Calculated properties

Crystal, Space group, Functional, Volume [Å³ per atom], measured
WAu6Sn, P4/mmm, PET-OMat-S (machine-learned potential), 18.5, -
S, C2/m, r²SCAN+D3(BJ), 23.8, S (Fddd): volume 25.52 Å³/atom (diffraction)